First-principles data

compound  space group  system  functional  remark  result  experiment
AuAl$_2$Bi$_2$  C2/c  -0.5% uniaxial strain along [001]  PBEsol  -  unit-cell edge length a 11.72 Å; cell parameter along the b axis 6.255 Å; cell length c 6.396 Å; density 9.507 g/cm³; mean nearest-neighbor separation 2.693 Å; shortest center-to-vertex distance in the Al coordination polyhedron 2.559 Å  -
BO$_2$N  Pmm2  -  PBEsol  -  density 2.560 g/cm³; mean nearest-neighbor separation 1.432 Å; unit-cell edge length a 2.327 Å; cell parameter along the b axis 2.745 Å; mean bond length between the O site and its 4 nearest neighbours 1.880 Å  -
Al$_7$GaN$_8$  P3m1  -  PBEsol  -  calculated band gap E$_g$ 3.5 eV  -
Cd$_3$Zn$_3$STe$_5$  Cm  -  PBEsol  -  calculated band gap E$_g$ 0.6 eV  -
SnPbSe$_2$  R-3m  -1.2% biaxial strain in the (10-10) plane  PBEsol  without LO-TO splitting  maximum zone-center phonon frequency (no LO-TO splitting) 144 cm-1  -
delta-TiN  -  -  LAK  -  density of states within about 0.2 eV of the Fermi energy 0.396 states/eV per atom; average v$_F$ 7.484 10⁵ m/s  -
Bi$_2$Te$_3$  -  sheet, +0.5% biaxial strain in its plane  PET-OMat-S+D3(BJ) (machine-learned potential)  -  min. optical phonon freq. at Γ (imag. as negative) 36.89 cm-1  -
L10 FeNi  P4/mmm  -  r2SCAN  -  density of states within about 0.2 eV of the Fermi energy 0.600 states/eV per atom; average v$_F$ 5.250 10⁵ m/s; spin polarisation of the electronic states near the Fermi level -54.94 %; largest local magnetic moment (spin contribution) 2.946 μB  Fe0.5Ni0.5 (alloy, Fm-3m): ordered moment = 2.54 μB (single crystal, for Fe, 300 K, disordered, neutron scattering)
TaTi$_3$Si$_4$  Pmmm  -  PET-OMAD-S (machine-learned potential)  -  min. optical phonon freq. at Γ (imag. as negative) -40.83 cm-1  -
SnS$_2$  P6$_3$/mmc  -  PBE+D3(BJ)  -  relative energy vs. the P63mc polymorph 276.4 meV per atom  -
Ti$_2$W$_2$AlC$_3$  P3m1  +2% uniaxial strain along [0001]  WC  -  density of states within about 0.4 eV of the Fermi energy 0.297 states/eV per atom  -
BN  P6$_3$/mmc  +2.4% biaxial strain in the (0001) plane  optB88-vdW  -  electron band mass 0.49 mₑ  -
BaTl$_2$  P6$_3$/mmc  +1% biaxial strain in the (0001) plane  PBEsol  -  unit-cell edge length a 5.298 Å; cell length c 8.243 Å; density 9.052 g/cm³; mean nearest-neighbor separation 3.263 Å; shortest center-to-vertex distance in the Ba coordination polyhedron 3.494 Å; longest Ba bond length in the first coordination shell 4.121 Å  -
LaAlTa$_2$O$_8$  C2  -  MACE-MPA-0 (machine-learned potential)  -  compression modulus 91 GPa  -
ZrTiO$_4$  Pc  on the lattice of HfZrO4  SCAN  -  calculated band gap E$_g$ 3.1 eV  unstrained ZrTiO4 (alloy, Pbcn): band gap = 3.65 eV (diffuse reflectance at room temperature)
In$_3$Au$_2$CuSn$_6$  P-3m1  -  PET-OMat-S (machine-learned potential)  -  elastic stiffness c44 11.20 GPa; Poisson's ratio (Hill) 0.376; aggregate compressional wave velocity V$_P$ 2.332 km/s; speed of sound (shear waves, polycrystal) 1.039 km/s; Θ$_D$ (elastic) 116.0 K  -
Pb$_3$Si$_5$  P3m1  -  PBE  -  density of states within about 0.2 eV of the Fermi energy 0.261 states/eV per atom  -
Sc$_3$Si$_6$N$_{11}$  P4bm  -  r2SCAN  -  calculated band gap E$_g$ 2.8 eV  -
Cs$_4$HfZrI$_{12}$  R-3m  -2% biaxial strain in the (10-10) plane  PBEsol  -  unit-cell edge length a 8.213 Å; cell length c 39.09 Å; density 5.164 g/cm³; mean nearest-neighbor separation 3.090 Å; shortest center-to-vertex distance in the I coordination polyhedron 2.819 Å; longest I bond length in the first coordination shell 2.850 Å  -
L12 PtNi3  Pm-3m  at 4 GPa  MEAM (force field)  -  min. optical phonon freq. at Γ (imag. as negative) 166.2 cm-1  -
Ba$_3$W$_2$O$_9$  R-3c  -  LDA  -  unit-cell edge length a 9.988 Å; cell length c 13.66 Å; density 7.795 g/cm³; mean nearest-neighbor separation 2.073 Å  a = 10.14, c = 13.973 Å (Cs3Tl2Cl9 type, neutron powder diffraction)
PbBi$_2$Te$_4$  -  sheet  HSE06@PBE  -  calculated band gap E$_g$ 1.3 eV  -
antifluorite Mg2Sn  Fm-3m  -  vdW-DF-C09  -  min. optical phonon freq. at Γ (imag. as negative) 193.4 cm-1  -
MgCo$_4$O$_5$  I-4m2  -  PBEsol  doubtful  spin polarisation of the electronic states near the Fermi level -37.79 %  -